Calculated properties

| crystal | symmetry | case | theory | result | measured |
|---|---|---|---|---|---|
| LaAuS2 | No. 11 | +1.2% strain applied along the [100] axis | PBEsol | lattice constant a 4.499 Å; lattice constant b 5.561 Å; lattice constant c 9.980 Å; density 5.445 g/cm³; mean distance to the nearest neighbour 2.582 Å; shortest distance from La to its first shell of neighbours 2.859 Å | - |
| Mg3Zn3S2Te3Se | No. 8 | -1% strain applied along the [010] axis | r2SCAN | lattice constant a 18.35 Å; lattice constant b 4.166 Å; lattice constant c 8.481 Å; density 4.186 g/cm³; mean distance to the nearest neighbour 2.499 Å; shortest distance from Mg to its first shell of neighbours 2.488 Å | - |
| chalcopyrite MgSiP2 | I-42d | -0.75% uniaxial strain along [001] | r2SCAN | lattice constant a 5.729 Å; lattice constant c 10.11 Å; density 2.289 g/cm³; mean distance to the nearest neighbour 2.322 Å; shortest distance from P to its first shell of neighbours 2.248 Å; longest distance from P to its first shell of neighbours 2.248 Å | unstrained MgSiP2 (I-42d): a = 5.721, c = 10.095 Å (diffraction); unstrained MgSiP2 (chalcopyrite, I-42d): density 2.296 g/cm³ (X-ray) |
| Sn5GeSi3C3 | No. 8 | biaxially strained by +1% in the (010) plane | r2SCAN | lattice constant a 6.739 Å; lattice constant b 11.49 Å; lattice constant c 6.838 Å; density 5.219 g/cm³; mean distance to the nearest neighbour 2.238 Å; shortest distance from Si to its first shell of neighbours 2.334 Å | - |
| potassium metatantalate | No. 148 | - | HSE06 | lattice constant a 5.437 Å; lattice constant c 17.98 Å; density 5.803 g/cm³; mean distance to the nearest neighbour 2.077 Å | KTaO3 (perovskite type, Pm-3m): density 7.013 g/cm³ (X-ray cell volume) |
| diamond (carbon) | - | - | r2SCAN | lattice constant a 3.563 Å; density 3.527 g/cm³; mean distance to the nearest neighbour 1.543 Å; shortest distance from C to its first shell of neighbours 1.543 Å; longest distance from C to its first shell of neighbours 1.543 Å | a = 3.567 Å (diamond, natural diamond), density 3.51 g/cm³ (diamond, type IIa) |
| In6NP4As | No. 156 | - | r2SCAN | lattice constant a 4.098 Å; lattice constant c 20.15 Å; density 5.110 g/cm³; mean distance to the nearest neighbour 2.468 Å; shortest distance from In to its first shell of neighbours 2.173 Å; longest distance from In to its first shell of neighbours 2.640 Å | - |
| Si3Ge7 | No. 160 | - | r2SCAN | lattice constant a 3.959 Å; lattice constant c 48.47 Å; density 4.487 g/cm³; mean distance to the nearest neighbour 2.415 Å; shortest distance from Ge to its first shell of neighbours 2.398 Å; longest distance from Ge to its first shell of neighbours 2.451 Å | - |
| Fe3Ga | No. 71 | +2% strain applied along the [010] axis | r2SCAN | lattice constant a 3.015 Å; lattice constant b 4.106 Å; lattice constant c 7.970 Å; density 7.985 g/cm³; mean distance to the nearest neighbour 2.474 Å; shortest distance from Fe to its first shell of neighbours 2.449 Å | - |
| CoPt2Al4 | No. 166 | biaxially strained by -1.2% in the (0001) plane | r2SCAN | lattice constant a 4.119 Å; lattice constant c 20.50 Å; density 9.209 g/cm³; mean distance to the nearest neighbour 2.520 Å; shortest distance from Co to its first shell of neighbours 2.539 Å; longest distance from Co to its first shell of neighbours 2.906 Å | - |
| TiPt2S2Se4 | No. 156 | under an applied pressure of 1 GPa | r²SCAN+D3(BJ) | lattice constant a 3.610 Å; lattice constant c 16.22 Å; density 7.419 g/cm³; mean distance to the nearest neighbour 2.469 Å; shortest distance from Ti to its first shell of neighbours 2.438 Å; longest distance from Ti to its first shell of neighbours 2.585 Å | - |
| RhCoAl2 | No. 225 | - | r2SCAN | lattice constant a 5.817 Å; density 7.282 g/cm³; mean distance to the nearest neighbour 2.519 Å | - |
| LiNbO3-type zinc metatitanate | - | -3% strain applied along the [0001] axis | r2SCAN | lattice constant a 5.121 Å; lattice constant c 13.34 Å; density 5.304 g/cm³; mean distance to the nearest neighbour 1.891 Å; shortest distance from Ti to its first shell of neighbours 1.863 Å; longest distance from Ti to its first shell of neighbours 1.863 Å | unstrained ZnTiO3 (LiNbO3 type, R3c): a = 5.095, c = 13.718 Å; unstrained ZnTiO3 (R-3): density 5.12 g/cm³ (298 K) |
| cesium hexafluoroaurate(V) | No. 166 | - | HSE06 | lattice constant a 8.180 Å; lattice constant c 8.182 Å; density 4.663 g/cm³; mean distance to the nearest neighbour 2.059 Å; shortest distance from Au to its first shell of neighbours 1.895 Å; longest distance from Au to its first shell of neighbours 1.895 Å | - |
| MgZnO2 | P4/mmm | -1% uniaxial strain along [110] | r2SCAN | lattice constant a 2.991 Å; lattice constant c 4.248 Å; density 5.319 g/cm³; mean distance to the nearest neighbour 2.101 Å; shortest distance from O to its first shell of neighbours 2.101 Å; longest distance from O to its first shell of neighbours 2.129 Å | - |
| LaHfNbO6 | P-31c | -1% biaxial strain in the (0001) plane | r2SCAN | lattice constant a 5.339 Å; lattice constant c 10.36 Å; density 6.575 g/cm³; mean distance to the nearest neighbour 2.049 Å; shortest distance from Hf to its first shell of neighbours 2.069 Å; longest distance from Hf to its first shell of neighbours 2.069 Å | - |